{"compound": "monoclinic AgGa5Se8", "space_group": "C2", "method": "r2SCAN", "remark": "without LO-TO splitting", "highest-frequency Γ mode without LO–TO splitting [cm^-1]": 275}
{"compound": "hexagonal Zr3PtCu2Al3", "space_group": "P-62m", "method": "PBEsol+SOC", "Drude plasma frequency [eV]": 2.3, "root-mean-square Fermi velocity [×10⁶ m/s]": 0.27, "electronic density of states N(EF) for both spin directions [per eV per atom]": 0.47, "electron–phonon mass-enhancement parameter λ": 0.26, "electron-phonon coupling parameter for transport": 0.27, "phonon energy ħω where cumulative λtr(ω) reaches λtr/2 [meV]": 18}
{"compound": "SnGeS2", "space_group": "Pmn21", "method": "r2SCAN and r2SCAN+rVV10", "remark": "signs depend on the cell's orientation", "electronic EO coefficient r51^el [pm/V]": -3.15, "electronic EO coefficient r33^el [pm/V]": -1.66, "electronic EO coefficient r13^el [pm/V]": -2.76, "electronic EO coefficient r23^el [pm/V]": -0.29, "electronic EO coefficient r42^el [pm/V]": -0.32}
{"compound": "α-PbAlO(BO3)", "system": "hole carriers", "method": "r2SCAN+SOC", "Seebeck coefficient α for a doping density of 1e+18/cm³ at 900 K [μV K⁻¹]": 677, "Seebeck coefficient α for a doping density of 1e+19/cm³ at 900 K [μV K⁻¹]": 479, "Seebeck coefficient α for a doping density of 1e+20/cm³ at 900 K [μV K⁻¹]": 284, "Seebeck coefficient α for a doping density of 1e+21/cm³ at 900 K [μV K⁻¹]": 112}
{"compound": "HgCdS2", "space_group": "P3m1", "method": "r2SCAN+SOC", "remark": "The undoped crystal's own electrons and holes change the coefficient by 10 μV/K or more up to 10¹⁸ per cm³ at 600 K and up to 10¹⁹ at 900 K, and the second set's often at heavier doping and lower temperature too. Those values, of which some even have their sign reversed, hang on the gap, and on giving electrons and holes the same relaxation time. r2SCAN usually makes a gap too narrow. HSE06 gives these bands a gap of 1.17 eV", "thermoelectric power of the undoped crystal at 600 K [μV K⁻¹]": -398, "thermoelectric power of the undoped crystal at 900 K [μV K⁻¹]": -258}
{"compound": "cubic NaBrO3", "space_group": "P213", "system": "hole carriers", "method": "r2SCAN+SOC", "remark": "The holes are so heavy that they may hop rather than move in bands, which the calculation assumes", "Seebeck coefficient α for a doping density of 1e+18/cm³ at 600 K [μV K⁻¹]": 832, "Seebeck coefficient α for a doping density of 1e+19/cm³ at 600 K [μV K⁻¹]": 634, "Seebeck coefficient α for a doping density of 1e+20/cm³ at 600 K [μV K⁻¹]": 435, "Seebeck coefficient α for a doping density of 1e+21/cm³ at 600 K [μV K⁻¹]": 232}
{"compound": "ZnNiO2", "space_group": "R-3m", "method": "r2SCAN+U and HSE06", "maximum polar-mode LO frequency ωLO [cm^-1]": 578}
{"compound": "rhombohedral SrSn2As2", "space_group": "R-3m", "method": "r2SCAN+rVV10", "vibrational free energy F_vib at T = 50 K [meV atom⁻¹]": 21, "vibrational free energy F_vib at T = 100 K [meV atom⁻¹]": 15, "vibrational free energy F_vib at T = 200 K [meV atom⁻¹]": -11, "vibrational free energy F_vib at T = 298 K [meV atom⁻¹]": -48, "vibrational free energy F_vib at T = 600 K [meV atom⁻¹]": -207, "vibrational free energy F_vib at T = 1000 K [meV atom⁻¹]": -478}
{"compound": "hexagonal BaAl(BO3)F2", "space_group": "P-62c", "system": "at a temperature of 300 K", "method": "r2SCAN", "wavenumber below which vibrational modes carry 50% of the heat current [cm^-1]": 67, "wavenumber below which vibrational modes carry 90% of the heat current [cm^-1]": 363}
{"compound": "rhombohedral CaCoF6", "space_group": "R-3", "system": "at a temperature of 300 K", "method": "r2SCAN+U", "wavenumber below which vibrational modes carry 50% of the heat current [cm^-1]": 40, "wavenumber below which vibrational modes carry 90% of the heat current [cm^-1]": 224}
{"compound": "tetragonal YScOSe2", "space_group": "P4/nmm", "system": "at a temperature of 300 K", "method": "r2SCAN", "a-axis lattice thermal conductivity [W/(m·K)]": 8.5, "κ_lat (b axis) [W/(m·K)]": 8.5, "κL,c [W/(m·K)]": 2.0}
{"compound": "tetragonal Ag2MgSnS4", "space_group": "P-42m", "system": "hole carriers", "method": "HSE06+SOC", "(S²σ/τ)_max at T = 300 K [×10¹⁰ W/(m K² s)]": 13, "(S²σ/τ)_max at T = 600 K [×10¹⁰ W/(m K² s)]": 38, "(S²σ/τ)_max at T = 900 K [×10¹⁰ W/(m K² s)]": 56}
{"compound": "rhombohedral YZnAsO", "space_group": "R-3m", "method": "r2SCAN", "maximum phonon frequency [cm^-1]": 586, "maximum ωLO(Γ) [cm^-1]": 585, "average phonon frequency [cm^-1]": 214, "Debye temperature θD from the average phonon frequency [K]": 410, "largest phonon band gap [cm^-1]": 49, "vibrational zero-point energy [meV atom⁻¹]": 39.7}
{"compound": "Nb4SiTe4", "space_group": "Pbam", "system": "at 300 K", "method": "r2SCAN+rVV10", "remark": "metallic, and in good metals electrons carry most of the heat; the lattice part leaves out scattering by electrons, so may be too high", "a-axis κph within one 100 nm crystallite [W/(m·K)]": 0.40, "b-axis κph within one 100 nm crystallite [W/(m·K)]": 0.42, "c-axis lattice thermal conductivity of a single 100 nm grain [W/(m·K)]": 11}
{"compound": "tetragonal Zn2SiTe4", "space_group": "I-42m", "system": "hole carriers", "method": "HSE06+SOC", "Seebeck coefficient α for a doping density of 1e+18/cm³ at 300 K [μV K⁻¹]": 516, "Seebeck coefficient α for a doping density of 1e+19/cm³ at 300 K [μV K⁻¹]": 320, "Seebeck coefficient α for a doping density of 1e+20/cm³ at 300 K [μV K⁻¹]": 141, "Seebeck coefficient α for a doping density of 1e+21/cm³ at 300 K [μV K⁻¹]": 41}
{"compound": "tetragonal Nb9VO25", "space_group": "I-4", "system": "hole carriers", "method": "HSE06+SOC", "Seebeck coefficient α for a doping density of 1e+18/cm³ at 600 K [μV K⁻¹]": 738, "Seebeck coefficient α for a doping density of 1e+19/cm³ at 600 K [μV K⁻¹]": 539, "Seebeck coefficient α for a doping density of 1e+20/cm³ at 600 K [μV K⁻¹]": 342, "Seebeck coefficient α for a doping density of 1e+21/cm³ at 600 K [μV K⁻¹]": 155}
{"compound": "monoclinic Cu2WO5", "space_group": "C2/m", "system": "at a temperature of 300 K", "method": "r2SCAN", "lattice thermal conductivity [W/(m·K)]": 1.6, "lattice thermal conductivity κl in the absence of isotopic disorder [W/(m·K)]": 1.6, "lattice thermal conductivity at a crystallite size of 100 nm [W/(m·K)]": 1.4, "lattice thermal diffusivity αL [mm²/s]": 0.67, "heat capacity at constant volume (Cv) [MJ/(m³ K)]": 2.38, "Cv-weighted anharmonic phonon linewidth as % of frequency": 6.3}
{"compound": "orthorhombic RuC4O4", "space_group": "Ibam", "method": "r2SCAN+rVV10", "remark": "without LO-TO splitting", "highest-frequency Γ mode without LO–TO splitting [cm^-1]": 2177}
{"compound": "α-NaFeO2-type KBiSe2", "method": "r2SCAN and r2SCAN+rVV10", "ε_inf": 8.19, "ionic contribution to the dielectric constant": 27.1, "refractive index": 2.86, "linear birefringence": 0.905, "optical reflectivity at photon energies below Eg": 0.233, "electronic polarizability [Å³ per formula unit]": 20.2}
{"compound": "hexagonal Y3BeCrS7", "space_group": "P63", "method": "r2SCAN and HSE06", "largest thickness-shear coupling k² [%]": 1.6, "maximum e31,f [C/m2]": 0.49, "maximum energy harvesting figure of merit [GPa]": 1.8}
{"compound": "2H-WTe2", "method": "r2SCAN+rVV10", "r.m.s. amplitude of thermal vibration of W along the c-axis at T = 298 K [Å]": 0.078, "r.m.s. amplitude of thermal vibration of W transverse to the c-axis at T = 298 K [Å]": 0.074, "r.m.s. amplitude of thermal vibration of Te along the c-axis at T = 298 K [Å]": 0.086, "r.m.s. amplitude of thermal vibration of Te transverse to the c-axis at T = 298 K [Å]": 0.076}
{"compound": "MoSe2", "space_group": "P-6m2", "expt.": "MoSe2 (monolayer, P63/mmc): highest zone-centre phonon 355.1 cm⁻¹ (monolayer, 4 K, near-resonant Raman)", "method": "r2SCAN+rVV10", "remark": "without LO-TO splitting", "highest-frequency Γ mode without LO–TO splitting [cm^-1]": 354}
{"compound": "orthorhombic Rb2SiAs2", "space_group": "Ibam", "system": "hole carriers", "method": "r2SCAN+SOC", "maximum PF/τ at 300 K with a Seebeck coefficient of at least 100 μV/K in magnitude [×10¹⁰ W/(m K² s)]": 5.8}
{"compound": "monoclinic Sr2B2O5", "space_group": "P21/c", "system": "n-type carriers", "method": "r2SCAN+SOC", "Seebeck coefficient α for a doping density of 1e+18/cm³ at 900 K [μV K⁻¹]": -550, "Seebeck coefficient α for a doping density of 1e+19/cm³ at 900 K [μV K⁻¹]": -353, "Seebeck coefficient α for a doping density of 1e+20/cm³ at 900 K [μV K⁻¹]": -168}